Calculated properties

Q: What does HSE06 hybrid DFT give for Ag3Mg2Pt (space group P2/m)?
A: The calculated band gap is 0.0 eV.

Q: What does r2SCAN meta-GGA give for the (001) surface of lead(IV) sulfide (PbS2) (space group Pnnm) (10.9 Å thick film)?
A: The calculated band gap is 0.5 eV.

Q: What does DFT (PBEsol) give for As2Au3H3La3P (space group R3)?
A: The calculated band gap is 0.2 eV.

Task: estimate the HSE03 result for Ca2PtAu (space group P4/mmm).
Answer: calculated band gap 0.0 eV

Q: What does HSE03 give for the (110) surface of La4Ag3Cu (space group P4/mmm) (7.8 Å film)?
A: The calculated band gap is 0.0 eV.

Task: estimate the r2SCAN meta-GGA result for CsRb3SSe4Te (space group Cm).
Answer: calculated band gap 1.2 eV

Task: estimate the HISS result for CaInMg (space group P4/nmm).
Answer: calculated band gap 0.0 eV

Task: estimate the SG4 result for S5SeZn6 (space group C222).
Answer: calculated band gap 1.9 eV

In the lab, bulk Co (P63/mmc) shows a band gap of 0 eV (a metal, no gap).
Task: estimate the r2SCAN meta-GGA result for the (0001) surface of cobalt (Co) (space group P6/mmm) (6.4 Å thick film).
Answer: calculated band gap 0.0 eV

Task: estimate the HSE03 result for a 2D sheet of HfS2Se2Zr (space group C2/m) (layer count 2).
Answer: calculated band gap 1.3 eV

Q: What does HSE06 hybrid DFT give for BiIn3Te4 (space group I4/mmm)?
A: The calculated band gap is 0.0 eV.

Q: What does HSE06 hybrid DFT give for In3Pt2Rh2Sc (space group Cm)?
A: The calculated band gap is 0.0 eV.

Task: estimate the HSE06 hybrid DFT result for the (10-10) surface of Zr3Rh2AuAl3 (space group P-62m) (6.3 Å film).
Answer: calculated band gap 0.0 eV

Task: estimate the DFT (PBEsol) result for the (101) surface of ordered IrIn0.2Al0.8 (space group P4/mmm) (8.8 Å thick film).
Answer: calculated band gap 0.0 eV

Task: estimate the DFT (PBEsol) result for the (11-20) surface of BaCuO6Te (space group P312) (5.1 Å thick film).
Answer: calculated band gap 0.0 eV

Q: What does HSE06 hybrid DFT give for the (110) surface of InLa8Mg2 (space group C2/m) (10.4 Å thick film)?
A: The calculated band gap is 0.0 eV.

Task: estimate the HSE06 hybrid DFT result for the (010) surface of monoclinic O6SbScSr2 (8.5 Å thick film).
Answer: calculated band gap 3.9 eV

Task: estimate the HSE12 result for the (10-10) surface of HfMnSb2 (space group P-3m1) (6.9 Å thick film).
Answer: calculated band gap 0.0 eV

Task: estimate the HSE06 hybrid DFT result for Cu2ZnHfS4 (space group P-42m).
Answer: calculated band gap 2.0 eV

As measured, bulk Lu2O3 (cubic, Ia-3) has a band gap of 5.8 eV.
Task: estimate the HSE06 hybrid DFT result for the (0001) surface of lutetium oxide (Lu2O3) (space group R-3c) (9.8 Å thick film).
Answer: calculated band gap 3.3 eV

Q: What does HSE06 hybrid DFT give for the (110) surface of Ca5Au4Ge (space group P4/mmm) (10.0 Å film)?
A: The calculated band gap is 0.0 eV.

Q: What does DFT (PBEsol) give for Sc2Te (space group I4/mmm)?
A: The calculated band gap is 0.0 eV.

Q: What does HSE06 hybrid DFT give for the (11-20) surface of Mg3Y4Bi (space group R-3m) (10.6 Å film)?
A: The calculated band gap is 0.0 eV.

As measured, Ti2Nb (phase not stated) has a band gap of 0 eV (a metal, no gap).
Q: What does DFT-LDA give for Ti2Nb (space group I4/mmm)?
A: The calculated band gap is 0.0 eV.

Task: estimate the HISS result for the (11-20) surface of BaMnO6Pt (space group P312) (7.7 Å thick film) (remark: doubtful: the run may have ended in a false, metastable or unconverged electronic or spin state).
Answer: calculated band gap 0.4 eV

Q: What does HSE06 hybrid DFT give for Ir5Co4 (space group I4/mmm) (remark: not the ground state)?
A: The calculated band gap is 0.0 eV.

Task: estimate the HISS result for Mo5Pt4 (space group I4/mmm).
Answer: calculated band gap 0.0 eV

Task: estimate the DFT (PBEsol) result for the (11-20) surface of CaLa2P (space group R-3m) (8.0 Å thick film).
Answer: calculated band gap 0.0 eV

Task: estimate the optPBE-vdW result for the (001) surface of FeSc4Te (space group C2/c) (5.1 Å thick film).
Answer: calculated band gap 0.0 eV

Q: What does DFT-LDA give for Al6Au3Hf2Ni2PtZr4 (space group Cm)?
A: The calculated band gap is 0.0 eV.

Q: What does HSE06 hybrid DFT give for CaRhP (space group P213)?
A: The calculated band gap is 0.0 eV.

Q: What does HSEsol give for IrGe4 (space group Ccce)?
A: The calculated band gap is 0.0 eV.